{"formula": "MoReS3Se", "sg": "P3m1", "case": "-1% biaxial strain in the (0001) plane", "xc": "PBE+D3(BJ)", "calculated energy band gap [eV]": 0.00}
{"formula": "BeZn2", "sg": "Amm2", "case": "+1% (100) biaxial strain", "xc": "DFT-PBE", "distance from zinc to the furthest atom in its first coordination sphere [angstrom]": 2.929, "relative change in the (100) interplanar spacing [%]": -0.613}
{"formula": "Sn7C", "sg": "P-43m", "case": "-4.5% (001) biaxial strain", "xc": "GFN1-xTB (tight binding)", "lowest ω_opt(Γ) (< 0 if imaginary) [cm⁻¹]": -73.69}
{"formula": "WC-type NbN", "sg": "P-6m2", "case": "under uniaxial strain of +1% in the [0001] direction", "xc": "DFT (LDA)", "⟨ε_⊥⟩ [%]": -0.182}
{"formula": "ordered Sc0.5Ga0.5N", "sg": "P3m1", "case": "fixed ScInN2 cell", "xc": "DFT-PBEsol", "static dielectric constant κ": 16.8}
{"formula": "Ru2Rh", "sg": "Cmcm", "case": "-3% (100) biaxial strain", "xc": "DFT (r2SCAN)", "density of states within about 0.2 eV of the Fermi energy [states/eV per atom]": 0.789, "E_strain [meV per atom]": 54.12, "direction-averaged in-plane stress σ_ip (positive for tension) [GPa]": -21.59}
{"formula": "Hf2WMoN4", "sg": "C2/m", "xc": "PET-OMat-S (machine-learned potential)", "shear modulus (VRH average) [GPa]": 162.9, "Young's modulus (Voigt–Reuss–Hill average) [GPa]": 411.9, "polycrystalline Poisson's ratio ν (Hill average)": 0.264, "polycrystalline longitudinal sound velocity [km/s]": 6.236, "polycrystalline transverse sound velocity [km/s]": 3.530, "elastic Debye temperature θ_D [K]": 525.5}
{"formula": "cubic CsPbF3", "sg": "Pm-3m", "case": "+0.75% biaxial strain in the (001) plane", "xc": "DFT-PBE", "remark": "doubtful; without LO-TO splitting", "highest-frequency Γ mode without LO–TO splitting [cm⁻¹]": 156}
{"formula": "zinc-blende Si0.5Ge0.5", "xc": "PW91", "shear modulus (VRH average) [GPa]": 54.78, "Young's modulus (Voigt–Reuss–Hill average) [GPa]": 131.9, "ΔE relative to I-4m2 [meV per atom]": 12.47, "polycrystalline Poisson's ratio ν (Hill average)": 0.204, "Vickers hardness predicted by an empirical model [GPa]": 8.272}
{"formula": "SbBN2", "sg": "P3m1", "xc": "DFT-PBEsol", "density of states within about 0.2 eV of the Fermi energy [states/eV per atom]": 0.228, "mean Fermi speed [10⁵ m/s]": 4.517}
{"formula": "Pb2Si3C4Ge", "sg": "R3m", "xc": "DFT (LDA)", "density of states within about 0.2 eV of the Fermi energy [states/eV per atom]": 0.188}
{"formula": "CdPbO2", "sg": "P4mm", "case": "external pressure of 1.5 GPa", "xc": "rev-vdW-DF2", "electron effective mass m* [m0]": 0.64}
{"formula": "Cu2TaN2Br", "sg": "P-6m2", "xc": "DFT-PBEsol", "density of states within about 0.2 eV of the Fermi energy [states/eV per atom]": 0.726}
{"formula": "hcp Hf", "sg": "P63/mmc", "xc": "DFT (r2SCAN)", "density of states within about 0.2 eV of the Fermi energy [states/eV per atom]": 0.720}
{"formula": "ordered AgCl0.5Br0.5", "sg": "Fd-3m", "xc": "DFT-PBE", "volume [Å³ per atom]": 23.5}
{"formula": "anatase-type ZrO2", "sg": "I41/amd", "xc": "RPBE", "volume [Å³ per atom]": 14.7, "expt.": "ZrO2 (P21/c): volume = 11.74 Å³/atom (diffraction)"}
{"formula": "LiRhZn2", "sg": "Fm-3m", "xc": "DFT-PBEsol", "formation energy per atom [eV/atom]": -0.38}
{"formula": "1T-PtSe2", "sg": "P-3m1", "case": "uniaxial ε_[0001] = +2%, ε_⊥ = 0", "xc": "PBE+D3(BJ)", "lowest ω_opt(Γ) (< 0 if imaginary) [cm⁻¹]": 160.3}
{"formula": "SnSi4C5", "sg": "I-4m2", "case": "at 5 GPa", "xc": "GFN1-xTB (tight binding)", "volume [Å³ per atom]": 11.4}
{"formula": "AgCoO2", "sg": "P4/mmm", "xc": "SCAN", "remark": "not the ground state", "density of states within about 0.2 eV of the Fermi energy [states/eV per atom]": 0.372, "mean Fermi speed [10⁵ m/s]": 5.022, "near-E_F spin polarization [%]": -22.49, "highest spin moment of any atom [μ_B]": 2.693}
{"formula": "AlB3N4", "sg": "Imm2", "case": "at 1.5 GPa", "xc": "r2SCAN+D3(BJ)", "electron effective mass m* [m0]": 0.50}
{"formula": "ordered Hf0.5Zr0.5SSe", "sg": "P-3m1", "case": "uniaxial ε_[1-100] = +3%, ε_⊥ = 0", "xc": "GW (G0W0 from PBE)", "calculated energy band gap [eV]": 1.00}
{"formula": "InI", "case": "sheet", "xc": "DFT (r2SCAN)", "electron affinity (EA) [eV]": 2.52}
{"formula": "CaFCl", "sg": "P63/mmc", "case": "under uniaxial strain of -0.75% in the [1-100] direction", "xc": "PBE+D3", "m_h* (harmonic average over directions) [m0]": 1.397}
{"formula": "Cu6TeSe5", "sg": "P3m1", "case": "+1% (0001) biaxial strain", "xc": "PET-MAD-S 1.6 (machine-learned potential)", "E_strain [meV per atom]": 1.618, "direction-averaged in-plane stress σ_ip (positive for tension) [GPa]": 1.255}
{"formula": "Pb2TiSnO6", "sg": "P4/mmm", "xc": "DFT-PBEsol", "remark": "doubtful", "electron effective mass m* [m0]": 0.73}
{"formula": "Ge7Si3", "sg": "Imm2", "xc": "DFT-PBEsol", "unit-cell parameter a [angstrom]": 3.966, "lattice constant b [angstrom]": 19.82, "cell parameter along the c axis [angstrom]": 5.605, "calculated density [g cm⁻³]": 4.468, "mean nearest-neighbour (NN) spacing [angstrom]": 2.405}
{"formula": "B11 TiCu", "case": "external pressure of 8 GPa", "xc": "DFT-PBE", "ΔV/V [%]": -5.303}
{"formula": "AuO2", "sg": "Fd-3m", "xc": "MACE-MPA-0 (machine-learned potential)", "polycrystalline longitudinal sound velocity [km/s]": 4.245, "polycrystalline transverse sound velocity [km/s]": 1.999, "elastic Debye temperature θ_D [K]": 264.3}
{"formula": "Nb3V2CN4", "sg": "R-3m", "xc": "PET-OMat-S (machine-learned potential)", "C44 [GPa]": 114.7, "polycrystalline Poisson's ratio ν (Hill average)": 0.345, "polycrystalline longitudinal sound velocity [km/s]": 7.423, "polycrystalline transverse sound velocity [km/s]": 3.610, "elastic Debye temperature θ_D [K]": 556.4}
{"formula": "TiSe2", "case": "sheet, fixed GeSe2 cell", "xc": "DFT-PBEsol", "density of states within about 0.2 eV of the Fermi energy [states/eV per atom]": 0.241}
{"formula": "HgZnS2", "sg": "P63mc", "case": "+0.75% uniaxial strain along [1-100]", "xc": "DFT (r2SCAN)", "⟨ε_⊥⟩ [%]": -0.247}